Simulation summary

ZrAl2 [P6/mmm], -4.5% uniaxial strain along [1-100] by r2SCAN (remark: without LO-TO splitting) → ω_max(Γ) 460 cm-1
rhombohedral ordered Ge0.7Si0.3 [R3m, #160], +1.6% biaxial strain parallel to (11-20) by PBEsol (remark: without LO-TO splitting) → ω_max(Γ) 447 cm-1
cubic WNi3 [Pm-3n, #223] by HSE06 (remark: without LO-TO splitting) → ω_max(Γ) 420 cm-1
CaTlSeCl [R3m] by LDA (remark: without LO-TO splitting) → ω_max(Γ) 230 cm-1
rhombohedral LaAuPd2 [R3m, #160] by SevenNet-0 (machine-learned potential) (remark: without LO-TO splitting) → ω_max(Γ) 165 cm-1
hexagonal Ti4ZnInO2 [P-6m2, #187], +2.4% biaxial strain in (10-10), no Poisson relaxation by r2SCAN (remark: without LO-TO splitting) → ω_max(Γ) 451 cm-1
cubic vanadium disulfide (VS2) [Pa-3, #205] by MACE-MPA-0 (machine-learned potential) (remark: without LO-TO splitting) → ω_max(Γ) 273 cm-1; vs lab value: VS2 (P-3m1): highest zone-centre phonon = 390 cm⁻¹ (powder, 5 K, far-infrared absorption in a CsI pellet)
hcp titanium, -1.2% biaxial strain parallel to (10-10) by PET-MAD-S 1.6 (machine-learned potential) (remark: without LO-TO splitting) → ω_max(Γ) 201 cm-1
trigonal SrPbZn2O2S2 [P3m1, #156] by rVV10 (remark: without LO-TO splitting) → ω_max(Γ) 554 cm-1
Hg2Zn2STe3 [Pm], at 4 GPa by PET-OMat-S (machine-learned potential) (remark: without LO-TO splitting) → ω_max(Γ) 256 cm-1
trigonal ordered AlP0.25Sb0.75 [P3m1, #156] by PBEsol (remark: without LO-TO splitting) → ω_max(Γ) 412 cm-1
monoclinic Ir2Cu2Rh [C2/m, #12] by r2SCAN (remark: without LO-TO splitting) → ω_max(Γ) 263 cm-1
FrK4Br5 [Immm], +1.2% uniaxial strain along [010] by PBEsol (remark: without LO-TO splitting) → ω_max(Γ) 139 cm-1
monoclinic BaWAs3 [C2/m, #12], at p = 1.5 GPa by r2SCAN (remark: without LO-TO splitting) → ω_max(Γ) 292 cm-1
double perovskite barium magnesium tungstate [Fm-3m, #225] by r2SCAN (remark: without LO-TO splitting) → ω_max(Γ) 811 cm-1; vs lab value: highest zone-centre phonon = 812 cm⁻¹ (powder, Raman)
monoclinic BaSr2Cd2O5 [C2/m, #12] by MACE-MPA-0+D3(BJ) (machine-learned potential) (remark: without LO-TO splitting) → ω_max(Γ) 412 cm-1